Computed values

bcc Mo | rSCAN | DOS near EF (about ±0.2 eV) 0.547 states/eV per atom | Fermi velocity averaged over the Fermi surface 8.546 10⁵ m/s
Ta2Nb2Si3Ge in Pm, #6, -0.75% isotropic strain within the (001) plane | WC | DOS near EF (about ±0.2 eV) 0.383 states/eV per atom
CrFeCoAg in F-43m, #216, using the CrFeCoZn cell parameters | DFT-LDA (remark: doubtful) | DOS near EF (about ±0.2 eV) 1.388 states/eV per atom | Fermi velocity averaged over the Fermi surface 2.018 10⁵ m/s | spin polarization around the Fermi energy -33.01 %
CaPd2Ge2 in I4/mmm, #139 | SCAN | DOS near EF (about ±0.2 eV) 0.489 states/eV per atom
Pd2Ni2AuIn5 in Pm, #6, +2% biaxial strain in (001), no Poisson relaxation | GGA-PBEsol (remark: doubtful) | DOS near EF (about ±0.2 eV) 0.423 states/eV per atom | E_strained − E_unstrained 10.90 meV atom⁻¹
AuBe5-type ZrNi5 in F-43m, -2.4% biaxial strain in the (111) plane | WC | DOS near EF (about ±0.2 eV) 1.167 states/eV per atom | spin polarization around the Fermi energy -12.42 % | largest atomic spin magnetic moment 0.140 μ_B
Co in Fm-3m, #225, +0.5% uniaxial strain parallel to [111] | PW91 | DOS near EF (about ±0.2 eV) 1.189 states/eV per atom | Fermi velocity averaged over the Fermi surface 3.692 10⁵ m/s | spin polarization around the Fermi energy -74.09 % | largest atomic spin magnetic moment 1.717 μ_B [observed: Co (cubic close-packed (fcc), nanocrystalline, Fm-3m): ordered moment 1.8 μB (film, 21.6 nm, for Co, 300 K, SQUID magnetometry)]
MnFeCoIn in F-43m | optB88-vdW | DOS near EF (about ±0.2 eV) 1.371 states/eV per atom | Fermi velocity averaged over the Fermi surface 1.670 10⁵ m/s | spin polarization around the Fermi energy -31.10 % | largest atomic spin magnetic moment 2.658 μ_B
Pt2Ni2SiGe3 in Pm, #6, +3.6% uniaxial strain parallel to [010] | GGA-PBEsol | DOS near EF (about ±0.2 eV) 0.333 states/eV per atom | E_strained − E_unstrained 6.479 meV atom⁻¹ | stress along the uniaxial loading direction (positive for tension) 4.006 GPa
W5Mo in Cmmm, #65 | GGA-PBE | DOS near EF (about ±0.2 eV) 0.501 states/eV per atom
IrPtSi4 in P4/mmm, +4.5% shear strain between [100] and [001] | r²SCAN | DOS near EF (about ±0.2 eV) 0.190 states/eV per atom
AuPb2Sn2 in Aea2, #41 | RPBE | DOS near EF (about ±0.2 eV) 0.492 states/eV per atom